TlSiP [R3m] | PET-OMAD-S (machine-learned potential) | GH 29.13 GPa | E_Hill 75.42 GPa | elastic stiffness constant C11 97.94 GPa | elastic stiffness constant C12 43.09 GPa | elastic stiffness constant C13 35.77 GPa | elastic stiffness constant C33 126.8 GPa
titanium palladium germanide TiPdGe [P-62m], -1% axial strain in the [11-20] direction | PBEsol | softest optical mode frequency at q = 0 (negative if unstable) 85.91 cm-1
strontium thallium indium bromide Sr2TlInBr6 [R3] | r2SCAN | one-third of the trace of the high-frequency dielectric tensor 3.288 | static refractive index n(0) averaged over directions 1.813 | signed birefringence (nε − nω) -0.030
Ti-Ir compound Ti3Ir [Immm] | PBEsol | mean atomic volume 15.2 Å^3/atom [experiment: Ti3Ir (Pm-3n): volume = 15.64 Å³/atom (diffraction)]